Task: estimate the revPBE result for a neutral C-on-N antisite in Hf2ZrCN2 in P-3m1 (24-atom cell, from the pure elements) (remark: doubtful: it includes the strain energy of another functional's geometry).
Answer: formation energy 1.44 eV

Q: What does DFT-LDA give for the (100) face of tetragonal CdZn₄S₅ in I4̄m2 (5.9-Å-thick slab)?
A: The computed smallest direct gap is 2.125 eV.
Experiment gives CdZn4S5 (alloy, F-43m) a band gap of 3.25 eV (film, 190 nm, optical absorption).

Task: estimate the DFT (PBEsol) result for the (010) face of orthorhombic SnSi₃ in Fmm2 (14.4 Å layer with hydrogen surface passivation).
Answer: ionization potential 4.36 eV

Task: estimate the DFT-LDA result for tetragonal Ni₃Fe in I4/mmm.
Answer: density of states within about 0.4 eV of the Fermi level 1.043 states/eV per atom, spin polarisation near the Fermi level -53.43 % and largest spin moment on one atom 2.806 μB
As measured, Ni3Fe (phase not stated) has an ordered moment of 2.91 μB (for Fe).

Q: What does GW (G0W0@PBEsol) give for tetragonal CsLiBrCl in P4/nmm?
A: The computed band gap is 6.38 eV.

Task: estimate the DFT (PBEsol) result for a thin (010)-oriented layer of LaPt₂GeSi (approximately 11 Å in thickness, {100}-oriented in the parent tetragonal frame, scandium in place of the outermost lanthanum).
Answer: density of states within about 0.2 eV of the Fermi level 0.521 states/eV per atom

Task: estimate the HSE06@PBE result for ZnO in F-43m.
Answer: computed band gap 2.44 eV
Experiment gives it a band gap of 3.27 eV (zinc blende).

Q: What does DFT (PBEsol) give for cuprostibite (dicopper antimonide)?
A: The density of states within about 0.2 eV of the Fermi level is 0.319 states/eV per atom.

Task: estimate the HSE06@PBE result for trigonal Mo₄S₅Se₃ in P3m1.
Answer: computed widest gap near the Fermi level 1.011 eV and computed gap between filled and empty levels 1.011 eV

Q: What does DFT (r2SCAN) give for cubic Al (aluminum) in Fm3̄m?
A: The volume is 16.0 Å³/atom.
Experiment gives Al (Fm-3m) a volume of 16.60 Å³/atom (diffraction).

Task: estimate the DFT (PBEsol) result for a Liᵢ⁰ center in cubic double perovskite strontium aluminum tantalate (supercell of 40 atoms).
Answer: largest shift of a host atom 0.326 Å

Q: What does PET-OMat-S (machine-learned potential) give for the (100) face of tetragonal YNi₂B₂C (yttrium nickel borocarbide) in I4/mmm (7.1-Å-thick slab)?
A: The surface energy is 2.05 J/m2.

Q: What does DFT-LDA give for a V(Se)⁰ center (site 2 of 7) in orthorhombic Mg₅ZnCdSe₇ in Imm2 (28-atom supercell, referenced to the pure elements)?
A: The formation energy is 2.80 eV.

Task: estimate the DFT (PBEsol) result for the (112̄0) face of trigonal FePtNi in P3m1 (6.6-Å-thick slab).
Answer: mean distance to the nearest neighbour 2.427 Å, distance between the film's outermost nuclei 5.286 Å and shortest distance between two atoms 2.340 Å

Q: What does DFT (PBE) give for the (100) face of orthorhombic Mg₅SSe₃Te in Imm2 (6.4-Å-thick slab)?
A: The surface energy is 0.44 J/m2.

Q: What does PET-OMat-S (machine-learned potential) give for the (100) face of orthorhombic Hf₃WO₈ in Cmmm (3.4-Å-thick slab)?
A: The surface energy is 1.76 J/m2.

Task: estimate the PBE+D3(BJ) result for an isolated sheet of monoclinic HfSn₂SSe₅ in Cm (2L) (remark: doubtful).
Answer: ionization potential 5.90 eV

Q: What does RPBE give for the (110) surface of Cu4Zn in I4/m (12.3 Å film)?
A: The work function is 4.12 eV.

Q: What does PBE+D3 give for the (110) face of fluorite-type Al₂Cu (8.2-Å-thick slab) (remark: doubtful: it includes the strain energy of another functional's geometry)?
A: The surface energy is 1.62 J/m2.

Task: estimate the DFT (PBEsol) result for the (100) face of monoclinic Ti₂GeSi₃ in C2 (4.2-Å-thick slab).
Answer: density of states within about 0.2 eV of the Fermi level 0.646 states/eV per atom

Task: estimate the rSCAN result for Se5S in C2.
Answer: hole mass (harmonic mean over directions) 0.316 m_e

Task: estimate the PET-OMat-S (machine-learned potential) result for the (001) face of tetragonal HfTa₂C₃ in I4/mmm (13.5-Å-thick slab).
Answer: surface energy 1.35 J/m2

Task: estimate the rev-vdW-DF2 result for H2CoO2 in P-3m1 (remark: doubtful: the average over energy may be far from the value at the Fermi level itself, and can even change the other way).
Answer: density of states within about 0.2 eV of the Fermi level 0.918 states/eV per atom

Task: estimate the MS2 result for a (111) film of TiH2 (about 10 Å thick, with Br for the outermost H).
Answer: computed band gap 0.00 eV

Task: estimate the DFT (r2SCAN) result for the (110) face of cubic NaAgO in F4̄3m (8.1-Å-thick slab).
Answer: electron affinity 3.23 eV

Task: estimate the DFT (PBE) result for the (001) face of B20 RuGe in P2₁3 (7.3-Å-thick slab).
Answer: surface energy 1.63 J/m2

Q: What does DFT-LDA give for a C(Ti)⁰ center in rhombohedral TiSiC₂ in R3m (supercell of 64 atoms)?
A: The computed widest gap near the Fermi level is 0.823 eV and the computed gap between filled and empty levels is 0.823 eV.

Q: What does PBE+D3(BJ) give for a neutral Mg vacancy in MgZn2Te3 in Pmm2 (24-atom cell, from the pure elements) (remark: doubtful: it includes the strain energy of another functional's geometry)?
A: The formation energy is 3.28 eV.

Task: estimate the DFT (PBE) result for an isolated sheet of ZrSnTe₄.
Answer: lattice constant a 3.990 Å, lattice constant b 7.270 Å and height between the outermost atoms 3.577 Å

Q: What does LAK give for orthorhombic Hf₃TiO₈ in C222?
A: The computed band gap is 3.70 eV.

Q: What does DFT (PBE) give for an isolated sheet of In₂TeS (remark: doubtful)?
A: The ionization potential is 5.57 eV.

Task: estimate the DFT (PBEsol) result for the (010) face of monoclinic InGaAlAs₃ in Cm (8.2-Å-thick slab).
Answer: computed smallest direct gap 1.224 eV